First-principles data

rhombohedral AlIn₃P₄ [#166]; HSE06; calculated band gap: 0.00 eV; vs experimental value: AlIn3P4 (alloy, P63mc): band gap 2.05 eV (nanostructure, 300 K, cathodoluminescence)
UV2O6 [C2/m]; r2SCAN; volume: 12.0 Å³/atom
GeBr4 [I-42m], at 1.5 GPa; HSE06+D3 (remark: doubtful); mean electron effective mass: 1.15 m_e
monoclinic CuIr₂ [#10]; PBEsol; mean distance from the Ir site to its 12 nearest neighbours: 2.668 Å
tetragonal GeCl₄ [#121], at a pressure of 6 GPa; HSE06+D3; volume: 22.1 Å³/atom; vs experimental value: GeCl4 (P21/c) at ambient pressure: volume 29.76 Å³/atom (193 K, diffraction)
monoclinic CsSbH [#12]; PBEsol; formation energy: -0.24 eV/atom
trigonal AlSrGeH [#156], (10-10)-plane biaxial strain: +2%; r2SCAN; lattice constant c: 5.090 Å; density: 3.903 g/cm³; mean distance to the nearest neighbour: 2.122 Å; shortest distance from H to its first shell of neighbours: 1.735 Å; longest distance from H to its first shell of neighbours: 1.735 Å; strain normal to the (10-10) plane: -0.886 %; vs experimental value: unstrained AlSrGeH (P3m1): c = 4.971 Å (powder diffraction)
tetragonal AuCuCs₂C₄ [#123]; PBEsol; formation energy: 0.31 eV/atom
hexagonal NbSe [#187]; OFR2; formation energy: -0.66 eV/atom
VNi2Pb [P21/m], on the lattice of VNi2Ge; r2SCAN; density of states within about 0.2 eV of the Fermi level: 0.698 states/eV per atom
BiCo2F9 [P321]; MS0; net magnetic moment: 0.66 μB/atom
ZrMn6AlIn3Sn2 [P-6m2], spins ferromagnetic; PBEsol; volume: 16.2 Å³/atom
orthorhombic NiZrGe [#62], under uniaxial strain of +1% in the [100] direction; PBEsol+DMFT; largest lasting moment of a d shell in the paramagnet: 0.048 μB; largest instantaneous moment of a d shell: 1.014 μB; mass enhancement of the quasiparticles: 1.170
SrCaAg2AsP [P-3m1], -1.5% biaxial strain in the (0001) plane; r2SCAN; calculated smallest direct gap: 0.360 eV
trigonal Sb₂CuCS₂ [#156]; SevenNet-0 (machine-learned potential) (remark: doubtful: it relaxed to a cell whose proportions differ from the given one's by over 8%); volume: 18.8 Å³/atom
orthorhombic RuW₁₁ [#71]; SOGGA; density of states within about 0.4 eV of the Fermi level: 0.660 states/eV per atom
orthorhombic Cu₄Pd₄La₃ [#71]; PBEsol; elastic Debye temperature: 221.9 K
trigonal KFr₂I₃ [#164], P-3m1-type order, 17% pairs of dissimilar atoms; HSE06; density: 4.225 g/cm³; mean distance to the nearest neighbour: 3.823 Å; lattice constant a: 5.413 Å; lattice constant c: 26.82 Å
ZrPdGe4 [P2/m]; PET-OMat-S (machine-learned potential); formation energy: -0.12 eV/atom
InGaS2Se [Cmc21]; r²SCAN+D3(BJ); volume: 23.3 Å³/atom
C54-TiSi₂, shear strain of +0.75% between the [100] and [001] directions; r2SCAN; density of states within about 0.2 eV of the Fermi level: 0.344 states/eV per atom; energy relative to the unstrained cell: 0.312 meV/atom; shear stress: 0.916 GPa
Co5Pt2PdNi2 [P4/mmm]; PBEsol+DMFT; largest lasting moment of a d shell in the paramagnet: 1.551 μB; largest instantaneous moment of a d shell: 1.850 μB; mass enhancement of the quasiparticles: 3.753
Cu3VO4 [I-42m]; r2SCAN; calculated band gap: 0.44 eV; vs experimental value: optical gap 1.17 eV (roughly, at an unstated temperature, by diffuse reflectance, on a powder)
hexagonal ZrPo [#194], under uniaxial strain of +0.5% in the [1-100] direction; MS1; density of states within about 0.2 eV of the Fermi level: 0.308 states/eV per atom; energy relative to the unstrained cell: 0.153 meV/atom; uniaxial stress, positive in tension: 0.421 GPa